1. hexagonal BS (boron monosulfide) (P6_3/mmc): BEEF-vdW computed bandgap energy 0.00 eV; vs expt.: BS (rhombohedral layered r-BS, R-3m): band gap = 3.1 eV (powder, 300 K, UV-visible absorption spectroscopy)
2. cubic CSe2 (carbon diselenide) (Pa-3), under 2 GPa: PET-MAD-S 1.6+D3(BJ) (machine-learned potential) relative enthalpy ΔH vs. the P42/mnm polymorph -17.38 meV/atom
3. Xe (Im-3m), at 1.5 GPa: GW (G0W0@HSE06) computed direct band gap 9.463 eV, 50th-percentile optical transition energy 12.97 eV; vs expt.: Xe (fcc, Fm-3m) at ambient pressure: band gap = 9.3 eV
4. cubic ErOH (F-43m): MACE-MPA-0 (machine-learned potential) (remark: doubtful: the cell is unstable against strain in DFT) bulk modulus K 131 GPa
5. monoclinic MgV2O2F8 (C2/m), (001) in-plane biaxial strain of -2%: PET-OMAD-S+D3(BJ) (machine-learned potential) E_strained − E_unstrained 2.892 meV/atom, average in-plane stress (σxx + σyy)/2 (tensile > 0) -1.710 GPa
6. tetragonal LaPtIn4Ga2 (P4/mmm): DFT-r2SCAN formation energy per atom -0.58 eV per atom
7. Sr2CuO2Cl2 (I4/mmm): r²SCAN+rVV10 electronic DOS in a window of about ±0.2 eV centered on the Fermi energy 0.119 states/eV per atom
8. Ti2AlC MAX phase, under uniaxial strain of -3% in the [1-100] direction: DFT-PBEsol electronic DOS in a window of about ±0.2 eV centered on the Fermi energy 0.359 states/eV per atom, E_strained − E_unstrained 12.11 meV/atom, σ (uniaxial, tension positive) -9.399 GPa
9. rhombohedral SbInSeTe2 (R3m): r²SCAN+D3(BJ) average volume per atom 30.1 Å^3/atom
10. orthorhombic Sr2PbS3 (Immm): DFT-PBEsol formation energy per atom -1.67 eV per atom
11. tetragonal VCoGe (I4mm): RPA@PBEsol (remark: doubtful: it includes the strain energy of another functional's geometry) formation energy per atom -0.11 eV per atom
12. monoclinic Ti3V2N4 (C2/m), under 4 GPa: rev-vdW-DF2 electronic DOS in a window of about ±0.2 eV centered on the Fermi energy 0.291 states/eV per atom
13. Al5As2Sb3 (R-3m), +1% uniaxial strain along [0001]: PET-OMat-S (machine-learned potential) E_strained − E_unstrained 0.027 meV/atom, σ (uniaxial, tension positive) 0.054 GPa
14. tetragonal Ti5In4Ge (P4/mmm): MACE-MPA-0 (machine-learned potential) lowest optical phonon frequency at Γ (imaginary shown as negative) 48.05 cm^-1
15. monoclinic Co2Pd3Pt4 (C2/m): DFT-PBEsol volumetric mass density 16.07 g/cm3, average nearest-neighbour interatomic distance 2.623 Å, a-axis lattice constant 11.42 Å, unit-cell edge length b 3.827 Å, c 6.065 Å, lattice parameter β (conventional cell) 108.3 degrees
16. monoclinic Al5NAs2Sb2 (Cm): DFT-r2SCAN computed bandgap energy 0.00 eV
17. monoclinic Ir2NiCu2Al5 (Cm), (010) in-plane biaxial strain of +1.5%: DFT-HSE06 computed bandgap energy 0.00 eV
18. rhombohedral RbYSe2 (R-3m): DFT-PBEsol average volume per atom 29.6 Å^3/atom
19. tetragonal Nb2VPt (P4_2/mmc), AFM, alternating (001) planes: DFT-HSE06 magnetic moment per atom 0.00 μB per atom
20. vacancy-ordered double perovskite rubidium hexachlorostannate, at the lattice parameters of Cs2SnCl6: DFT-r2SCAN bulk modulus K 7 GPa
21. FrKMnF5 (Pmmm): DFT-r2SCAN shear modulus (VRH average) 11.08 GPa, modulus of elasticity (Hill average) 28.93 GPa, highest spin magnetic moment among all atomic sites 3.409 Bohr magnetons, Voigt-Reuss-Hill Poisson ratio ν_VRH 0.306, speed of sound (longitudinal, polycrystalline) 3.027 km s⁻¹, shear sound speed (polycrystalline) 1.601 km s⁻¹
22. Pt3Se4 (C2/m): DFT-PBEsol average volume per atom 19.5 Å^3/atom
23. monoclinic C4H10N2S4 (P2_1/c), under 2 GPa: rVV10 lowest optical phonon frequency at Γ (imaginary shown as negative) 43.19 cm^-1
24. cubic MgMnRhPt (F-43m): DFT (LDA) magnetic moment per atom 1.03 μB per atom